Computed values

Crystal & Space group & System & lab value & Functional & Remark & Resistivity ρ at 300 K [μΩ cm] \\
\hline
AgCa3Sr & Pm-3m & - & - & DFT (PBEsol) & - & 19.5 \\
Al2ZnNi5 & Cmmm & - & - & r2SCAN meta-GGA & - & 12.4 \\
Sc2YS3 & P-3m1 & - & - & r2SCAN meta-GGA & doubtful & 32.5 \\
Mo & Im-3m & +1% uniaxial strain along [110], other dimensions held & unstrained Mo (Im-3m): resistivity 5 μΩ cm & r2SCAN meta-GGA & - & 5.6 \\
Zn5CuNi2 & I4/mmm & - & - & r2SCAN meta-GGA & - & 6.7 \\
AuPtY2 & P4/mmm & - & - & DFT (PBEsol) & - & 24.8 \\
WNb2TiP4 & Pmm2 & - & - & DFT (PBEsol) & doubtful & 41.0 \\
NiScSi & P-62m & - & - & r2SCAN meta-GGA & - & 25.9 \\
Ni2CaAs2 & P-3m1 & - & - & r2SCAN meta-GGA & - & 18.0 \\
InTi4GeN2 & P-6m2 & - & - & r2SCAN meta-GGA & - & 33.6 \\
ZnIrHfMg & F-43m & - & - & r2SCAN meta-GGA & - & 27.4 \\
ZnAu & P-3m1 & 3 + 3 superlattice & ZnAu (Pm-3m): resistivity 7.9 μΩ cm (298 K) & DFT (PBEsol) & - & 7.9 \\
SrAgIn2Ge & I4mm & - & - & DFT (PBEsol) & - & 16.2 \\
Ba4Cu & Pm-3m & on the lattice of Ba4Pt & - & DFT (PBEsol) & doubtful & 103.0 \\
Zn2AuCa & R3m & - & - & DFT (PBEsol) & - & 24.2 \\
TiNbGe & I4/mmm & - & - & DFT (PBEsol) & - & 23.7 \\
SrZnSi & P63/mmc & - & - & DFT (PBEsol) & doubtful & 57.1 \\
Zn6NbTi & P4/mmm & - & - & DFT (PBEsol) & - & 23.1 \\
AlAuLiCa & Cmc2_1 & at the lattice parameters of CaMgAuAl & - & DFT (PBEsol) & - & 28.0 \\
Au & R-3m & - & Au (Fm-3m): resistivity 2.4 μΩ cm (300 K) & DFT (PBEsol) & - & 2.9 \\
CuMo4 & I4/m & at the lattice parameters of Mo4Ag & - & DFT (PBEsol) & - & 48.5 \\
Ti3ZrSi4 & Pm & - & - & r2SCAN meta-GGA & - & 22.3 \\
HfNb3Ta2C6 & P3m1 & at the lattice parameters of Ta2Nb3VC6 & - & DFT (PBEsol) & - & 18.2 \\
CaF2-type NiSi2 & - & +3% uniaxial deformation along [110] & unstrained NiSi2 (Fm-3m): resistivity 50 μΩ cm (295 K) & DFT (PBEsol) & - & 11.0 \\